When Sc4Ag2MgCu intermetallic (space group C2/m) (2 + 2 superlattice) is calculated with PBEsol, the volume is 19 Å³/atom. We ran PET-OMAD-S (machine-learned potential) on CsZnP (cesium zinc phosphide) (space group P63/mmc) and found that its volume is 27 Å³/atom. When Cs2AgCuTe2 (cesium silver copper telluride) (space group P-6m2) is calculated with HSE06, the volume is 36 Å³/atom. When Nb4Co4InGa intermetallic (space group Pmc21) (2 + 2 superlattice) is calculated with MACE-MPA-0 (machine-learned potential), the volume is 15 Å³/atom. We ran r2SCAN on TiAu2 intermetallic (space group P6/mmm) and found that its volume is 17 Å³/atom. Experiment gives TiAu2 (I4/mmm) a volume of 16.74 Å³/atom (diffraction). When copper(II) oxide (space group P42/mmc) is calculated with MACE-MPA-0 (machine-learned potential), the volume is 11 Å³/atom. When CuO (C2/c) is measured, the volume is 10.13 Å³/atom (diffraction). When Ba2MgZnN (space group P4/mmm) is calculated with PET-MAD-S 1.6 (machine-learned potential), the volume is 28 Å³/atom. When Co2NiCuAl4 intermetallic (space group Pmm2) is calculated with HSE06, the volume is 12 Å³/atom. We ran r2SCAN on CsKTlGaPb2 (space group Pmm2) (1 + 1 superlattice) and found that its volume is 38 Å³/atom. When Y2Si3Ge3 (space group Amm2) (1 + 1 superlattice) is calculated with r²SCAN+SOC, the volume is 20 Å³/atom. We ran LDA on MgZnO2 (space group P3m1) (3 + 3 superlattice) and found that its volume is 12 Å³/atom. When In4TeS (space group Amm2) is calculated with HSE06, the volume is 29 Å³/atom. We ran r2SCAN on SrMg2SnGe (space group I4mm) (1 + 1 superlattice) and found that its volume is 26 Å³/atom. When Mn2Fe4SnSi (space group P4/nmm) (2 + 2 superlattice) is calculated with PET-OMat-S (machine-learned potential), the volume is 12 Å³/atom. We ran r2SCAN on Ba2AgIrS4 (space group C2/m) (1 + 1 superlattice) and found that its volume is 26 Å³/atom. When ScCoC2 (space group Amm2) is calculated with HSE06, the volume is 10 Å³/atom. When ζ-Ta4C3 is calculated with r2SCAN, the volume is 12 Å³/atom. When Ga2RuIr intermetallic (space group Fm-3m) is calculated with r2SCAN, the volume is 14 Å³/atom. When YCd3 (space group Fm-3m) is calculated with PBEsol, the volume is 22 Å³/atom. Experiment gives it a volume of 25.45 Å³/atom (diffraction). When MgYCuAs2 (magnesium yttrium copper arsenide) (space group P3m1) is calculated with PET-OMAD-S (machine-learned potential), the volume is 20 Å³/atom. We ran LC-ωPBE on KNaCu2TeSe (space group P3m1) (1 + 1 superlattice) and found that its volume is 24 Å³/atom. We ran SG4 on BaSrCaSnO (space group Pmmm) (1 + 1 superlattice) and found that its volume is 27 Å³/atom. When LaYOs4 intermetallic (space group Pmma) (2 + 2 superlattice) is calculated with PBEsol, the volume is 18 Å³/atom. We ran PET-OMat-S (machine-learned potential) on TaNbCo6 intermetallic (space group P4/mmm) (1 + 1 superlattice) and found that its volume is 12 Å³/atom.